First-principles data

Experimentally, CaCu2O3 (Pmmn) has a = 9.949 Å (orthorhombic buckled two-leg ladder, 10 K, Pmmn setting, neutron powder diffraction, on the paper's own axes). At the r²SCAN level, CaCu2O3 (Pmmn) shows a unit cell dimension a of 4.074 angstrom, a b of 10.12 angstrom, a cell parameter along the c axis of 3.548 angstrom, a ρ of 4.885 g/cm^3, a mean nearest-neighbour (NN) spacing of 1.926 angstrom and a minimum distance from O to its nearest neighbors of 1.855 angstrom. At the r2SCAN+rVV10 level, Zr3HfSe2Te6 (P2/m) (biaxial ε_∥ = -2.4%, (010) plane) shows a unit cell dimension a of 9.264 angstrom, a b of 3.974 angstrom, a cell parameter along the c axis of 9.386 angstrom, a ρ of 6.612 g/cm^3, a mean nearest-neighbour (NN) spacing of 2.789 angstrom and a minimum distance from Te to its nearest neighbors of 2.842 angstrom. At the r²SCAN level, VTiTaO6 (P4_2nm) shows a unit cell dimension a of 4.658 angstrom, a cell parameter along the c axis of 9.020 angstrom, a ρ of 6.378 g/cm^3 and a mean nearest-neighbour (NN) spacing of 1.971 angstrom. At the r²SCAN level, Zr2Fe3Ni (R-3m) (remark: not the ground state) shows a unit cell dimension a of 4.958 angstrom, a cell parameter along the c axis of 12.40 angstrom, a ρ of 7.709 g/cm^3 and a mean nearest-neighbour (NN) spacing of 2.629 angstrom.